DFT results

## tetragonal CsKSe (space group P4₂/mmc, #131)
hybrid DFT (HSE06) results
calculated smallest direct gap: 2.615 eV
hole eff. mass (directional harmonic avg.): 1.882 m_0

## CsRb2At3 (space group P-3m1), +1% biaxial strain in the (0001) plane
DFT (r2SCAN) results
calculated smallest direct gap: 3.567 eV

## rhombohedral BaBiBrMg (space group R3̄m, #166)
hybrid DFT (HSE06) results
calculated smallest direct gap: 1.687 eV
hole eff. mass (directional harmonic avg.): 0.359 m_0

## orthorhombic AlGa₂NP₂ (space group Imm2, #44), at 4 gigapascals
AM05 results
calculated smallest direct gap: 0.428 eV

## orthorhombic ordered Si₀.₅Sn₀.₅ (space group Pnnm, #58)
GLLB-SC results
calculated smallest direct gap: 0.468 eV

## orthorhombic K₂Se (space group Pnma, #62)
DFT-LDA results
calculated smallest direct gap: 1.769 eV

## Y3AgO6 (space group P2/m), on the lattice of La3AgO6
DD-PBE0+SOC results
calculated smallest direct gap: 2.377 eV

## 3R-S₂W (space group R3m, #160), -0.8% strain applied along the [11̄00] axis
HSE06+D3 results
calculated smallest direct gap: 2.485 eV
strain energy per atom: 0.750 meV atom⁻¹
uniaxial stress (+ tensile, − compressive): -2.072 GPa
measured: unstrained S2W (3R, R3m): smallest direct gap 2.06 eV (77 K, A exciton transition energy, exciton binding not added)

## monoclinic Cu₂MgSeSiTe₃ (space group Cm, #8)
mBEEF results
calculated smallest direct gap: 1.172 eV

## orthorhombic Ga₂N₃Sc (space group Imm2, #44), lattice parameters set to ScIn₂N₃ values
DSH results
calculated smallest direct gap: 2.651 eV

## monoclinic Cs₂HgS₄Sn (space group C2, #5)
TPSSh results
calculated smallest direct gap: 2.729 eV

## Cd2OTe (space group I-42d), -1.5% biaxial strain in the (001) plane
r2SCAN+rVV10 results
remark: doubtful: the gap is so narrow that the bands may be crossed or inverted
calculated smallest direct gap: 0.192 eV

## orthorhombic Bi₆Mg₄O₁₃ (space group Amm2, #38)
HISS results
calculated smallest direct gap: 3.708 eV

## Lu4S4TeSe (space group C2/m), on the lattice of Y4S4TeSe
HISS+SOC results
calculated smallest direct gap: 3.260 eV

## tetradymite (Bi₂STe₂), under +2.25% shear between [11̄00] and [0001]
rVV10 results
remark: doubtful: the gap is so narrow that the bands may be crossed or inverted
calculated smallest direct gap: 0.139 eV
measured: unstrained Bi2STe2 (R-3m): band gap 0.22 eV (polycrystal, from the Seebeck coefficient against temperature)

## trigonal HfS₆Se₄Sn₄ (space group P3m1, #156), -0.75% isotropic strain within the (0001) plane
DSH results
calculated smallest direct gap: 1.995 eV

## beta-Ga2O3 (space group C2/m)
HSEsol results
calculated smallest direct gap: 4.102 eV
measured: smallest direct gap 4.76 eV (β, monoclinic)

## tetragonal CuIn₂PS₂ (space group I4̄m2, #119)
B1WC results
calculated smallest direct gap: 0.813 eV

## chalcostibite CuS₂Sb, +3.6% axial strain along [100] at fixed cross-section
MS-PBEl results
calculated smallest direct gap: 0.877 eV
measured: unstrained CuS2Sb (Pnma): smallest direct gap 1.6 eV (300 K, optical absorption)

## rhombohedral H₂HfSe (space group R3m, #160), -0.75% isotropic strain within the (0001) plane
GW (G0W0@HSE06) results
calculated smallest direct gap: 1.660 eV

## orthorhombic SiTe (space group Cmc2₁, #36), (010) in-plane biaxial strain of -3%, no out-of-plane cell relaxation
evGW@r2SCAN results
calculated smallest direct gap: 1.122 eV

## rhombohedral Cd₃Mg₂S₄Se (space group R3m, #160)
DFT (PBEsol) results
calculated smallest direct gap: 1.115 eV

## Ag3AuSe2 (space group R32)
DFT (PBEsol) results
calculated smallest direct gap: 1.228 eV
measured: Ag3AuSe2 (I4132): band gap 0.9 eV (powder, diffuse reflectance)

## rhombohedral HfI₆Li₂ (space group R3̄, #148)
vdW-DF results
calculated smallest direct gap: 2.224 eV